{"formula": "Sb3AsTe6", "sg": "R3m", "xc": "r2SCAN meta-GGA", "theoretical band gap Eg [eV]": 0.40}
{"formula": "CrZr7(P2O7)8", "sg": "P-1", "xc": "PBE0", "theoretical band gap Eg [eV]": 3.15}
{"formula": "Mg7Al22O40", "sg": "Cm", "xc": "HSE06 hybrid DFT", "theoretical band gap Eg [eV]": 4.75}
{"formula": "orthorhombic CaPbO3", "xc": "HSE06 hybrid DFT", "theoretical band gap Eg [eV]": 1.76}
{"formula": "Zr5Co2", "sg": "C2/c", "xc": "r2SCAN meta-GGA", "theoretical band gap Eg [eV]": 0.00}
{"formula": "Nd3Si6N11", "sg": "P4bm", "xc": "HSE06 hybrid DFT", "remark": "4f levels left out", "theoretical band gap Eg [eV]": 4.15}
{"formula": "CaNb2O6", "sg": "Pbcn", "xc": "an optimally tuned hybrid with spin-orbit coupling", "theoretical band gap Eg [eV]": 6.08}
{"formula": "BaMgO2", "sg": "P3121", "xc": "an optimally tuned hybrid with spin-orbit coupling", "theoretical band gap Eg [eV]": 5.74}
{"formula": "Ag2HgSiSe3S", "sg": "Cm", "xc": "an optimally tuned hybrid with spin-orbit coupling", "theoretical band gap Eg [eV]": 1.37}
{"formula": "Na2VO3", "sg": "Pnma", "xc": "HSE06 hybrid DFT", "theoretical band gap Eg [eV]": 3.63}
{"formula": "K3InSb2", "sg": "Ibam", "xc": "HSE06 with spin-orbit coupling", "theoretical band gap Eg [eV]": 1.25}
{"formula": "Ag2AuBr6", "sg": "P-1", "xc": "HSE06 hybrid DFT", "theoretical band gap Eg [eV]": 1.34}
{"formula": "Ca8Mo15SbO32", "sg": "C2", "xc": "r2SCAN+U", "theoretical band gap Eg [eV]": 2.34}
{"formula": "In3VO7", "sg": "Cmcm", "xc": "DD-r2SCANH with spin-orbit coupling", "theoretical band gap Eg [eV]": 2.92}
{"formula": "CrMo7S16", "sg": "P-6m2", "xc": "HSE06 hybrid DFT", "theoretical band gap Eg [eV]": 0.84}
{"formula": "Y27PN26", "sg": "Fm-3m", "xc": "r2SCANh", "theoretical band gap Eg [eV]": 0.97}
{"formula": "SnVO4", "sg": "Cmmm", "xc": "HSE06 hybrid DFT", "theoretical band gap Eg [eV]": 2.74}
{"formula": "IrBe", "sg": "Pm-3m", "xc": "r2SCAN meta-GGA", "theoretical band gap Eg [eV]": 0.00}
{"formula": "CuC3H6S3I", "sg": "P-1", "xc": "DD-r2SCANH with spin-orbit coupling", "theoretical band gap Eg [eV]": 2.96}
{"formula": "Cu7Al3", "sg": "C2/m", "xc": "r2SCAN meta-GGA", "theoretical band gap Eg [eV]": 0.00}
{"formula": "palmierite-type Sr3V2O8", "xc": "DD-r2SCANH with spin-orbit coupling", "theoretical band gap Eg [eV]": 6.63, "experiment": "band gap = 3.45 eV (powder, 295 K, UV-visible diffuse reflectance)"}
{"formula": "BiPt2O4", "sg": "I41/a", "xc": "HSE06 with spin-orbit coupling", "theoretical band gap Eg [eV]": 0.00}
{"formula": "Ca2SeI2", "sg": "R-3m", "xc": "HSE06+D3", "theoretical band gap Eg [eV]": 3.62}
{"formula": "pyrite-type CdSe2", "xc": "r2SCAN+rVV10", "theoretical band gap Eg [eV]": 0.99}